Computed values

AlN: AlN with 3 N, 1 Sc and 1 Si added, and 2 Al removed, in charge state +1, structure 7dca50 | Our DFT code (PBEsol) | net change in energy since the start: 0.17 eV
RbCoO2 [I-42d, #122], neutral missing O atom, in the oxygen-rich limit | r2SCAN meta-GGA | defect formation energy: 2.83 eV
tetragonal BiOBr | HSE06+D3 | calculated band gap Eg: 3.01 eV [measured: band gap 2.7 eV (matlockite, approximate value)]
ordered NbO2Br0.5Cl0.5 [Pmn21, #31] | r2SCAN+rVV10 | magnetic moment per atom: 0.00 μB per atom
TiNb4Sn2Si [I4/mcm, #140] | r2SCAN meta-GGA | magnetic moment per atom: 0.00 μB per atom
CaSiN2 [P212121, #19] | DFT (PBEsol) | cell volume per atom: 11.8 A^3/atom [measured: CaSiN2 (Pbca): volume 12.11 Å³/atom (150 K, diffraction)]
CaAu [Pnma, #62] | DFT (PBE) | magnetic moment per atom: 0.00 μB per atom
UAl3 [Pm-3m] | r2SCAN meta-GGA | magnetic moment per atom: 0.00 μB per atom
H3CO–Si–Si(O)–Br dimers at +1.5% strain | r2SCAN ΔSCF with a full core hole | O 1s XPS peak shift: -0.63 eV | Si 2p core-level shift of the left atom: 0.73 eV | 2p core-level shift (CLS) of the right-hand silicon atom: 1.23 eV
Rh2(fumarate)(terephthalate)(dabco) | r2SCAN-D4 | CF4 binding energy: 24.4 kJ mol⁻¹ | NF3 binding energy: 20.8 kJ mol⁻¹ | mass density: 1.04 g/cm³ | limiting pore diameter: 5.5 Å
Al-doped 4H-SiC (N_Al = 10^20.2 cm⁻³, T_growth = 2200 °C, anion share = 1) | VASP (PBEsol) | log10 of the hole concentration in cm⁻³: 19.77 | supersaturation Δμ: -0.512 eV
HgWO4 [C2/c, #15] | r2SCAN+rVV10 | ΔEf: -1.74 eV/atom [measured: formation enthalpy -937 kJ/mol (298 K)]
LaBiO2Te [I4mm] | HSE06 hybrid DFT | calculated minimum direct band gap: 1.85 eV
K2Si4O9 [P-3, #147] | r2SCAN+rVV10 | mass density: 2.34 g/cm³ | energy relative to the most stable decomposition products: 48 meV per atom | cohesive energy: 5.98 eV/atom [measured: K2Si4O9 (phase not stated): density 2.335 g/cm³]
YPt [Pm-3m, #221], (110) surface | r2SCAN+rVV10 | work function Φ: 3.32 eV
Hf2Bi [I4/mmm, #139], (001) surface | r2SCAN+rVV10 | work function Φ: 3.46 eV
LiSrPtSb [F-43m], (210) surface | r2SCAN meta-GGA (remark: perhaps lowered by a distortion) | surface energy γ: 0.27 J m-2
BaSrCaPt3 [Cmcm] | r2SCAN+rVV10 | ΔEf: -0.85 eV/atom
K2BiTaO6 [Fm-3m, #225], (110) surface | r2SCAN+rVV10 (remark: may be polar) | surface energy γ: 1.54 J m-2
FeCoP4 [P21/c, #14] | r2SCAN meta-GGA (remark: the magnetic order is undecided) | maximum atomic magnetic moment μ_max: 0.75 Bohr magnetons | magnetic polarization J: 0.00 T | abs(P(EF)): 0.0 % | magnetic energy difference ΔE = E_other − EFM (lowest-energy other order): -3 meV per magnetic atom
BaAuSn3 [I4mm, #107], (103) surface | DFT (PBE) | surface energy γ: 0.49 J m-2
CdAs2O6 [P-31m, #162] | r2SCAN meta-GGA | hydrogenic donor binding energy: 45.63 meV | effective Bohr radius of a hydrogenic donor: 15.2 Å | static relative permittivity εr screening a point charge: 10.4
EuPdCu4 [P-6m2] | r2SCAN meta-GGA | magnetic moment per atom: 1.17 μB per atom
MgPtP [Pnma, #62] | DFT (PBEsol) | magnetic moment per atom: 0.00 μB per atom